Calculated properties

GW (G0W0 from PBEsol) run on wurtzite carborundum, +1.6% biaxial strain in the (11-20) plane, other dimensions held finished: calculated smallest direct gap = 4.937 eV; vs lab value: unstrained SiC (cubic, F-43m): smallest direct gap 6.0 eV (300 K)
r2SCAN run on fluorite-type cobalt disilicide [Fm-3m], -1% uniaxial strain along [110] finished: density of states within about 0.2 eV of the Fermi level = 0.320 states/eV per atom, mean Fermi velocity = 7.869 10⁵ m/s, energy relative to the unstrained cell = 0.833 meV/atom, uniaxial stress, positive in tension = -2.147 GPa
PBEsol run on antifluorite diberyllium carbide, -0.8% uniaxial strain along [111] finished: shear modulus (Hill average) = 241.8 GPa, Young's modulus (Hill average) = 525.3 GPa, energy relative to the unstrained cell = 0.814 meV/atom, uniaxial stress, positive in tension = -3.949 GPa, Poisson's ratio (Hill average) = 0.086; vs lab value: unstrained Be2C (Fm-3m): Young's modulus 313.81 GPa (293 K), Poisson's ratio 0.1 (ceramic, 298 K, hot pressed, 92% dense, 90-96% pure)
LDA run on Mo2SiP [P-6m2] finished: density of states within about 0.2 eV of the Fermi level = 0.433 states/eV per atom, mean Fermi velocity = 4.546 10⁵ m/s
PBEsol run on KSnSb (potassium tin antimonide) [P63mc] finished: elastic constant C33 = 31.61 GPa, elastic constant C44 = 13.54 GPa, Poisson's ratio (Hill average) = 0.257, longitudinal speed of sound in a polycrystal = 3.080 km/s, transverse speed of sound in a polycrystal = 1.762 km/s, elastic Debye temperature = 176.8 K
PBE run on ZrSiC2 [P3m1] (remark: doubtful) finished: mean electron mass = 0.24 m_e
WC run on Heusler TiRu2Al [Fm-3m], on the lattice of WRu2Al (remark: doubtful: the average over energy may be far from the value at the Fermi level itself, and can even change the other way) finished: density of states within about 0.2 eV of the Fermi level = 0.928 states/eV per atom
r2SCAN run on MoGeSi [P4/nmm] finished: density of states within about 0.2 eV of the Fermi level = 0.088 states/eV per atom, shear modulus (Hill average) = 169.1 GPa, Young's modulus (Hill average) = 392.8 GPa, elastic constant C11 = 373.0 GPa, elastic constant C12 = 110.6 GPa, elastic constant C13 = 86.68 GPa
SevenNet-0 (machine-learned potential) run on rhombohedral YOF [R-3m], at 10 GPa finished: volume = 12.6 Å³/atom; vs lab value: YOF (R-3m) at ambient pressure: volume 13.10 Å³/atom (diffraction)
PBEsol run on Al3AsSb2 [I-4m2] finished: bulk modulus = 59 GPa
MS2 run on NaCl-type rubidium hydride (remark: without LO-TO splitting) finished: top optical phonon = 437 cm-1
PBEsol run on SbGa3P4 [I-42m] (remark: without LO-TO splitting) finished: top optical phonon = 356 cm-1
PBEsol run on intermetallic RuOs3Al8 [Immm] finished: volume = 13.8 Å³/atom
PBEsol run on intermetallic PdBi [P63/mmc] finished: density of states within about 0.2 eV of the Fermi level = 0.480 states/eV per atom, mean Fermi velocity = 8.286 10⁵ m/s, shear modulus (Hill average) = 26.07 GPa, Young's modulus (Hill average) = 72.27 GPa, elastic constant C11 = 129.8 GPa, elastic constant C12 = 96.09 GPa
PBE run on Ta3HfC4 (tantalum hafnium carbide) [P4/mmm], on the lattice of Ta3TiC4 finished: density of states within about 0.2 eV of the Fermi level = 0.296 states/eV per atom
PBEsol run on InGaBN3 [Imm2] finished: hole mass (harmonic mean over directions) = 0.352 m_e, shear modulus (Hill average) = 101.1 GPa, Young's modulus (Hill average) = 260.6 GPa, Poisson's ratio (Hill average) = 0.289, Vickers hardness (empirical estimate) = 15.26 GPa
PBEsol run on MgZnO2 [P3m1], +3% uniaxial strain along [0001] finished: lattice constant a = 3.238 Å, lattice constant c = 5.284 Å, density = 4.212 g/cm³, mean distance to the nearest neighbour = 1.978 Å, shortest distance from O to its first shell of neighbours = 1.968 Å, longest distance from O to its first shell of neighbours = 2.000 Å
PBEsol run on MoP [I41md], on the lattice of TaP finished: density of states within about 0.2 eV of the Fermi level = 0.656 states/eV per atom, mean Fermi velocity = 3.781 10⁵ m/s
PET-OMat-S (machine-learned potential) run on TaNbMo2 [Fm-3m] finished: lowest optical phonon at the zone centre (negative if imaginary) = 178.1 cm⁻¹
CHGNet 0.3.0 (machine-learned potential) run on B2 RuAl [Pm-3m] finished: volume = 13.5 Å³/atom; vs lab value: volume 13.39 Å³/atom (diffraction)
PET-OMAD-S (machine-learned potential) run on MgSr [Pm-3m] (remark: without LO-TO splitting) finished: top optical phonon = 169 cm-1
WC run on intermetallic NiZn3 [P4/mmm], on the lattice of NiCu3 (remark: doubtful) finished: mean Fermi velocity = 6.743 10⁵ m/s
PBE run on InAlNSb [R3m] finished: volume = 22.3 Å³/atom
PET-OMAD-S (machine-learned potential) run on antiperovskite Sr3SnO [Pm-3m] finished: bulk modulus = 48 GPa
PBEsol run on wurtzite GeC [P63mc], at 1.5 GPa finished: hole mass (harmonic mean over directions) = 0.455 m_e
PBE run on fluorite calcium difluoride finished: Poisson's ratio (Hill average) = 0.290, longitudinal speed of sound in a polycrystal = 6.476 km/s, transverse speed of sound in a polycrystal = 3.519 km/s, elastic Debye temperature = 485.1 K; vs lab value: Poisson's ratio 0.28 (fluorite), longitudinal speed of sound 6.655 km/s (fluorite, 298 K, Hill average of single-crystal constants, pulse ultrasonic), transverse speed of sound 3.62 km/s (fluorite, isotropic polycrystalline average), Debye temperature 474 K (representative value)
MACE-MPA-0 (machine-learned potential) run on delta-titanium(II) hydride, -3% biaxial strain in the (001) plane finished: volume = 6.9 Å³/atom; vs lab value: unstrained TiH2 (Fm-3m): volume 7.42 Å³/atom (diffraction)
PET-MAD-S 1.6 (machine-learned potential) run on HfZr3N4 [P-6m2] (remark: without LO-TO splitting) finished: top optical phonon = 638 cm-1
PBEsol run on zinc-blende beryllium selenide finished: volume = 17.0 Å³/atom
PBEsol run on aluminium orthophosphate [I-4] (remark: without LO-TO splitting) finished: top optical phonon = 1087 cm-1
SevenNet-0 (machine-learned potential) run on NiAs-type vanadium monophosphide [P63/mmc] finished: volume = 13.4 Å³/atom; vs lab value: volume 13.62 Å³/atom (diffraction)
LDA run on α-calcium metal finished: volume = 37.7 Å³/atom; vs lab value: volume 43.63 Å³/atom (299 K, diffraction)